DFT-r2SCAN gives a cadmium-on-silver substitution (CdAg) (site 1 of 2) in Ag3Sn (I4/mmm) (1 in every 24 substituted) a unit-cell parameter a of 4.289 angstrom, a cell parameter along the c axis of 8.275 angstrom, a ⟨dNN⟩ (dopant site, 12-fold coordination) of 3.022 angstrom and a volume change per atom of 0.776 %.
DFT-r2SCAN predicts that a silver-on-copper substitution (AgCu) in La3Cu4Al4 (I-42m) (1 in every 12 substituted) has a unit-cell parameter a of 7.723 angstrom, a cell parameter along the c axis of 7.723 angstrom, a ⟨dNN⟩ (dopant site, 4-fold coordination) of 2.641 angstrom and a volume change per atom of 1.065 %.
DFT-r2SCAN predicts that Y3Zn2Al3 (Cmcm) has a unit-cell parameter a of 4.422 angstrom, a length of lattice vector b of 10.59 angstrom and a cell parameter along the c axis of 14.72 angstrom.
DFT-r2SCAN predicts that a rhodium-on-cobalt substitution (RhCo) in CoCuF6 (R-3) (1 in every 4 substituted) has a unit-cell parameter a of 4.836 angstrom, a cell parameter along the c axis of 13.31 angstrom, a ⟨dNN⟩ (dopant site, 6-fold coordination) of 1.922 angstrom and a volume change per atom of -2.860 %.
DFT-PBEsol gives a (001) film of CsLiPbSe2 (≈10-Å-thick layer, indices in the ordered crystal's lattice basis) a unit-cell parameter a of 4.496 angstrom, a length of lattice vector b of 15.30 angstrom, an average distance from each atom to its closest neighbor of 2.803 angstrom and a height difference Δz between the highest and lowest atoms of 6.210 angstrom.
DFT-PBEsol gives a (11-20) film of ditungsten carbide (film thickness ~10 Å) a unit-cell parameter a of 4.736 angstrom, a length of lattice vector b of 9.009 angstrom, an average distance from each atom to its closest neighbor of 2.070 angstrom and a height difference Δz between the highest and lowest atoms of 8.963 angstrom.
DFT-PBEsol predicts that a gallium-on-tin substitution (GaSn) in SnGe5SeTe5 (P1) (1 in every 4 substituted) has a unit-cell parameter a of 4.144 angstrom, a length of lattice vector b of 7.235 angstrom, a cell parameter along the c axis of 11.22 angstrom, a ⟨dNN⟩ (dopant site, 6-fold coordination) of 2.980 angstrom and a volume change per atom of -1.454 %.
DFT-r2SCAN predicts that an aluminum-on-arsenic substitution (AlAs) in Ni7GaAs2 (I4/mmm) (1 in every 10 substituted) has a unit-cell parameter a of 3.644 angstrom, a cell parameter along the c axis of 18.54 angstrom, a ⟨dNN⟩ (dopant site, 8-fold coordination) of 2.369 angstrom and a volume change per atom of -0.031 %.
DFT-r2SCAN gives Ga6P4AsSb (P3m1) a unit-cell parameter a of 3.960 angstrom and a cell parameter along the c axis of 19.43 angstrom.
DFT-r2SCAN gives Sb substituting for Ta in Ta4N5 (I4/m) (1 in 16) a unit-cell parameter a of 6.914 angstrom, a cell parameter along the c axis of 4.275 angstrom, a ⟨dNN⟩ (dopant site, 6-fold coordination) of 2.179 angstrom and a volume change per atom of 1.680 %.
DFT-HSE06 gives a silver-on-magnesium substitution (AgMg) in sellaite (magnesium fluoride) (1 in every 8 substituted) a unit-cell parameter a of 4.675 angstrom, a cell parameter along the c axis of 3.135 angstrom, a ⟨dNN⟩ (dopant site, 6-fold coordination) of 2.186 angstrom and a volume change per atom of 4.111 %.
DFT-r2SCAN predicts that PbSnS2 (P-3m1) has a unit-cell parameter a of 4.164 angstrom, a cell parameter along the c axis of 20.44 angstrom, a density of 6.330 g/cc, an average distance from each atom to its closest neighbor of 2.937 angstrom and a min. internuclear distance of 2.909 angstrom. Experiment gives PbSnS2 (teallite, Pnma) a density of 6.501 g/cm³.
DFT-r2SCAN predicts that AgCd2GaSe4 (I-42m) has a unit-cell parameter a of 6.082 angstrom and a cell parameter along the c axis of 11.61 angstrom.
DFT-r2SCAN predicts that HfSnO4 (Pmmm) has a unit-cell parameter a of 3.206 angstrom, a length of lattice vector b of 6.795 angstrom and a cell parameter along the c axis of 6.802 angstrom.
DFT-r2SCAN gives Au substituting for Pd in MgRh2PdB (P2/m) (1 in 6) a unit-cell parameter a of 4.086 angstrom, a length of lattice vector b of 4.086 angstrom, a cell parameter along the c axis of 4.142 angstrom, a ⟨dNN⟩ (dopant site, 2-fold coordination) of 2.134 angstrom and a volume change per atom of 0.583 %.
DFT-r2SCAN gives Ru4Ir4Co (I4/mmm) a unit-cell parameter a of 8.029 angstrom and a cell parameter along the c axis of 3.765 angstrom.
r2SCAN+rVV10 gives an antimony-on-selenium substitution (SbSe) (site 2 of 3) in TiMo3S5Se3 (Cm) (1 in every 6 substituted) a unit-cell parameter a of 25.49 angstrom, a length of lattice vector b of 3.267 angstrom, a cell parameter along the c axis of 5.698 angstrom, a ⟨dNN⟩ (dopant site, 3-fold coordination) of 2.778 angstrom and a volume change per atom of 0.480 %.
DFT-r2SCAN predicts that RuPd3Ni2 (P2/m) has a unit-cell parameter a of 3.783 angstrom, a length of lattice vector b of 3.731 angstrom, a cell parameter along the c axis of 5.954 angstrom, a density of 11.21 g/cc, an average distance from each atom to its closest neighbor of 2.622 angstrom and a mean interatomic distance between ruthenium and its 12 nearest neighbouring atoms of 2.649 angstrom.
DFT-r2SCAN predicts that Hf2TaNb3N6 (P3m1) has a unit-cell parameter a of 3.018 angstrom and a cell parameter along the c axis of 16.64 angstrom.
DFT-r2SCAN gives HfPdSi (Pnma) a unit-cell parameter a of 6.578 angstrom, a length of lattice vector b of 3.864 angstrom and a cell parameter along the c axis of 7.564 angstrom. When it is measured, a = 6.57, b = 3.874, c = 7.565 Å (diffraction, on the paper's own axes).
DFT-PBEsol gives Mn5Si (P-62m) a unit-cell parameter a of 4.235 angstrom, a cell parameter along the c axis of 4.050 angstrom, a density of 7.992 g/cc, an average distance from each atom to its closest neighbor of 2.403 angstrom and a min. internuclear distance of 2.362 angstrom.
DFT-r2SCAN gives a rhodium-on-titanium substitution (RhTi) in C54 titanium disilicide (Fddd) (with 25% rhodium) a unit-cell parameter a of 4.652 angstrom, a length of lattice vector b of 8.343 angstrom, a cell parameter along the c axis of 8.505 angstrom, a ⟨dNN⟩ (dopant site, 10-fold coordination) of 2.702 angstrom and a volume change per atom of -1.512 %.
DFT-r2SCAN predicts that a palladium-on-iridium substitution (PdIr) (13-fold site) in Ir3Si (I4/mcm) (1 in every 24 substituted) has a unit-cell parameter a of 5.245 angstrom, a cell parameter along the c axis of 7.983 angstrom, a ⟨dNN⟩ (dopant site, 13-fold coordination) of 2.745 angstrom and a volume change per atom of 0.119 %.
DFT-r2SCAN predicts that YPd7 (Fm-3m) has a unit-cell parameter a of 7.995 angstrom.
DFT-PBEsol gives a (001) film of Ir2In5 (about 11 Å thick) a unit-cell parameter a of 5.245 angstrom, a length of lattice vector b of 14.21 angstrom, an average distance from each atom to its closest neighbor of 2.642 angstrom and a height difference Δz between the highest and lowest atoms of 10.88 angstrom.
DFT-r2SCAN gives Si substituting for N (next to 1 Al, 4 Sc and 1 Y) in YSc2AlN4 (Cmmm) (1 in 16) a unit-cell parameter a of 6.378 angstrom, a length of lattice vector b of 9.452 angstrom, a cell parameter along the c axis of 3.211 angstrom, a ⟨dNN⟩ (dopant site, 6-fold coordination) of 2.518 angstrom and a volume change per atom of 6.008 %.
DFT-PBEsol predicts that a copper-on-vanadium substitution (Cu_V) (7-fold site) in V5Se4 (I4/m) (1 in every 15 substituted) has a unit-cell parameter a of 9.163 angstrom, a cell parameter along the c axis of 3.321 angstrom, a ⟨dNN⟩ (dopant site, 7-fold coordination) of 2.541 angstrom and a volume change per atom of 1.028 %.
DFT-r2SCAN gives TiAuAl2 (P4/mmm) a unit-cell parameter a of 4.050 angstrom and a cell parameter along the c axis of 3.831 angstrom.
DFT-r2SCAN gives Au3In4 (C2/m) a unit-cell parameter a of 7.596 angstrom, a length of lattice vector b of 4.454 angstrom and a cell parameter along the c axis of 9.807 angstrom.
r2SCAN+D3(BJ) predicts that TaPtSe3Te (Cm) has a unit-cell parameter a of 14.01 angstrom, a length of lattice vector b of 3.640 angstrom, a cell parameter along the c axis of 6.153 angstrom, a density of 8.708 g/cc, an average distance from each atom to its closest neighbor of 2.543 angstrom and a β (conventional cell) of 115.8 degrees.
DFT-r2SCAN predicts that a cadmium-on-silver substitution (CdAg) in CrAg3Se4 (P-43m) (with 16.7% cadmium) has a unit-cell parameter a of 6.248 angstrom, a ⟨dNN⟩ (dopant site, 4-fold coordination) of 2.647 angstrom and a volume change per atom of 1.908 %.
DFT-r2SCAN predicts that a palladium-on-ruthenium substitution (PdRu) (site 3 of 4) in Ti2NbRu3 (P4/mmm) (with 4.17% palladium) has a unit-cell parameter a of 3.071 angstrom, a cell parameter along the c axis of 18.95 angstrom and a volume change per atom of 0.339 %.